First-principles data

Tersoff (force field) gives Ge2Si in P3m1 (-2% uniaxial strain along [11-20]) a strain energy of 3.908 meV atom⁻¹ and a uniaxial stress (tension positive) of -2.854 GPa.

PBE+D3(BJ) predicts that sodium iodide in P63/mmc has a cell volume per atom of 40 Å³/atom. In the lab, NaI (Fm-3m) shows a volume of 33.90 Å³/atom (diffraction).

r2SCAN+D3(BJ) predicts that gallium(II) sulfide in P-6m2 has a cell volume per atom of 22 Å³/atom. Experiment gives GaS (P63/mmc) a volume of 21.57 Å³/atom (diffraction).

revPBE predicts that NaLaS2 in R-3m has a ΔEf of -1.9 eV/atom.

HSE06@PBE predicts that ordered W0.25Mo0.75Te2 in P-6m2 (-1% uniaxial strain parallel to [11-20]) has a computed energy gap of 1.1 eV.

MACE-MPA-0 (machine-learned potential) predicts that L10 NiFe in P4/mmm has a VRH shear modulus G of 86.87 GPa, a Hill Young's modulus EH of 224.4 GPa, an elastic stiffness coefficient c11 of 313.1 GPa, an elastic stiffness coefficient c12 of 80.23 GPa, an elastic stiffness coefficient c13 of 131.3 GPa and an elastic stiffness coefficient c33 of 308.0 GPa.

r²SCAN gives Hf1 Se2 Te2 Zr1 in P2/m a mean distance between the zirconium site and the 6 closest atoms of 2.775 Å.

MACE-MPA-0 (machine-learned potential) gives orthorhombic barium titanate ((010)-plane biaxial strain: -3%) a strain energy of 24.31 meV atom⁻¹ and a ⟨σ∥⟩ (tension positive) of -10.40 GPa.